DFT-r2SCAN predicts that Fe$_2$Co$_3$(110) surface (I4/mmm, no. 139) has a work function φ of 4.89 eV.

r²SCAN+rVV10 predicts that Ba$_4$Sb$_3$ (I$\bar{4}$3d, no. 220) (face: (1 0 0)) (remark: with most of the surface rearranged) has an average surface energy of the equilibrium crystal shape of 0.52 J/m2, an equilibrium morphology flatness of 1, an elongation ratio of the Wulff shape of 1 and a formation energy of a 5-nanometer particle of -1.110 eV atom⁻¹.

r²SCAN+rVV10, against HSE06's band edges gives interstitial H in K$_2$PdAs$_2$ (Cmcm, no. 63) a donor ionization energy of 0.74 eV, an acceptor ionization energy of 1.03 eV, a depth ΔE of the deepest defect level from the closer of E$_c$ and E$_v$ of 0.74 eV and a formation energy of H_i⁺ at the VBM of 0.51 eV.

DFT-r2SCAN predicts that TlSi18As6 (P-31m) has a magnetization M of 0.00 μB per atom.

DFT-r2SCAN gives Sr$_7$LaIr$_4$Ta$_4$O$_{24}$ (P1, no. 1) a formation energy per atom of -2.67 eV atom⁻¹.

PBEsol-1/2 gives wurtzite ZnS a difference between the minimum direct gap and the fundamental gap in PBEsol-1/2 of 0.00 eV.

DFT-r2SCAN predicts that MnCo4Al5 (P4/mmm) has a compression modulus of 150 GPa.

r²SCAN+U gives CuRh$_2$O$_4$ (I4$_1$/amd, no. 141) a maximum on-site magnetic moment of 0.43 μ_B, a magnetization of 0.15 T, a magnitude of the spin polarisation P at the Fermi energy of 93 % and a ferromagnetic stabilization energy relative to the lowest competing magnetic order of 6 meV per magnetic atom. Measurements on it find an ordered moment of 0.56 μB (tetragonally distorted spinel, powder, for Cu, 4 K, neutron scattering).

DFT-r2SCAN gives Cs$_2$RbTeF(001) surface (Imma, no. 74) (another termination) (remark: may be polar) a surface formation energy of 0.49 J/m2.

r²SCAN+U predicts that Mn$_2$InSbO$_6$ (R3, no. 146) has a maximum on-site magnetic moment of 4.22 μ_B, a magnetization of 0.00 T and a ferromagnetic stabilization energy relative to the lowest competing magnetic order of -11.7 meV per magnetic atom. As measured, Mn2InSbO6 (alloy, R3) has an ordered moment of 3.2 μB (for Mn, 2 K, neutron powder diffraction).

DFT-r2SCAN predicts that ScPt$_2$Al (Fm$\bar{3}$m, no. 225) has a compression modulus of 169 GPa.

DFT-r2SCAN gives Pa2O4F (R-3m) a magnetization M of 0.00 μB per atom.